DFT results

HSE06+D3(BJ) predicts that ordered GaSbSe$_{0.5}$S$_{0.5}$Te$_{2}$ (space group No. 10) has a volume of 25.7 Å³/atom.
PET-MAD-S 1.6 (machine-learned potential) predicts that GeSn$_{6}$C (space group No. 156) (+2.4% biaxial strain in the (0001) plane) has a volume of 29.7 Å³/atom.
HSE predicts that Cr3PdN (space group Pm-3m) has a volume of 10.9 Å³/atom.
PET-OMat-S (machine-learned potential) gives BaGe$_{2}$Si$_{2}$ (space group No. 164) a volume of 24.7 Å³/atom.
Measurements on unstrained MnCo2Si (Fm-3m) find a volume of 11.09 Å³/atom (diffraction). r²SCAN predicts that Heusler MnCo$_{2}$Si (+1.5% biaxial strain in the (110) plane) has a volume of 11.1 Å³/atom.
GGA-PBEsol gives La3PSeS (space group C2) a volume of 26.1 Å³/atom.
GGA-PBEsol gives Y2LuGaO (space group P4/mmm) (at 15 GPa) a volume of 17.3 Å³/atom.
r²SCAN predicts that TaNbCN (space group Pmm2) has a volume of 11.1 Å³/atom.
Experiment gives RbLaO2 (R-3m) a volume of 19.82 Å³/atom (diffraction). GGA-PBEsol predicts that RbLaO$_{2}$ (space group No. 160) has a volume of 19.4 Å³/atom.
LDA gives Pb2Zn3S3Se2 (space group R3m) a volume of 24.4 Å³/atom.
PET-OMat-S (machine-learned potential) predicts that Ge$_{3}$Si$_{2}$C (space group No. 156) (+0.8% biaxial strain in the (11-20) plane) has a volume of 18.8 Å³/atom.
SevenNet-0 (machine-learned potential) gives Sn2Ge4SiC (space group Fmm2) (remark: doubtful: it relaxed to a cell whose proportions differ from the given one's by over 8%) a volume of 22.4 Å³/atom.
AM05 gives stannite Cu$_{2}$CdGeTe$_{4}$ (+0.8% uniaxial strain along [001]) a volume of 28.3 Å³/atom.
Measurements on NaAgC2N2 (C2/c) find a volume of 17.61 Å³/atom (diffraction). GGA-PBEsol gives NaAgC$_{2}$N$_{2}$ (space group No. 166) a volume of 17.2 Å³/atom.
GGA-PBEsol gives TaAl$_{2}$ (space group No. 180) (at 10 GPa) a volume of 15.4 Å³/atom.
PET-OMAD-S (machine-learned potential) predicts that CsBiS$_{2}$ (space group No. 160) has a volume of 29.6 Å³/atom.